We ran PBEsol on Cd4SeTe3 (010) [Cm] (4.6 Å thick) and found that its E_vac − E_VBM is 5.64 eV.

When 3C-aluminum nitride (110) (6.2 Å thick) is calculated with SCAN, the E_vac − E_VBM is 5.98 eV. When AlN (P63mc) is measured, the ionisation energy is 9.5 eV (air-exposed epitaxial film, unchanged after sputter and anneal, synchrotron ARUPS).

We ran LDA on a sheet of Ge2SSe [P2_1/m] (3-layer-thick film) and found that its E_vac − E_VBM is 4.94 eV. Experimentally, Ge2SSe (alloy, Pnma) has an ionisation energy of 5.6 eV (XPS).

When a sheet of tin monoxide [Pmn2_1] (3-layer-thick film) is calculated with PBE+D3(BJ), the E_vac − E_VBM is 4.96 eV. As measured, SnO (P4/nmm) has an ionisation energy of 4.65 eV (film, p-type, measured in air, photoelectron spectroscopy in air).

We ran r²SCAN+rVV10 on a sheet of platinum disulfide [P-3m1] (4-layer-thick film) and found that its E_vac − E_VBM is 5.95 eV.

When zinc metatitanate (010) [Pna2_1] (10.2 Å thick) is calculated with HSE06, the E_vac − E_VBM is 7.73 eV.

We ran LDA on the (100) surface of SnSiO4 [P-421m] (4.4 Å film) and found that its E_vac − E_VBM is 8.25 eV.

We ran LDA on a (110) film of silica (thickness ~12 Å, S replacing the outermost O atoms) and found that its E_vac − E_VBM is 7.23 eV.

We ran PBE0@PBE on GeSi5 (010) [Imm2] (slab thickness 5.8 Å, H-passivated) and found that its E_vac − E_VBM is 5.42 eV.

We ran PBEsol+D3 on a sheet of BiSb3Te6 [Pm] (layer number N = 1) and found that its E_vac − E_VBM is 5.10 eV.

When the (100) surface of In3Ga2As5 [I-4m2] (6.4 Å film) is calculated with PBE, the E_vac − E_VBM is 4.85 eV.

When the (100) surface of ZrO2 [Pca21] (5.3 Å film) is calculated with HSE06@PBE, the E_vac − E_VBM is 8.55 eV.

When a sheet of GeSb2Te4 [R3m] (1 layer) is calculated with r²SCAN+rVV10 (remark: doubtful), the E_vac − E_VBM is 4.65 eV.

When indium antimonide (110) (9.2 Å thick) is calculated with PBE, the E_vac − E_VBM is 4.51 eV. Experiment gives it an ionisation energy of 4.77 eV (single crystal, (110) face, photoelectric threshold).

When palladium ditelluride (001) [Pa-3] (6.7 Å thick) is calculated with PBE, the E_vac − E_VBM is 4.87 eV.

When SnGeO4 (010) [Cmmm] (13.1 Å thick) is calculated with LAK, the E_vac − E_VBM is 7.80 eV.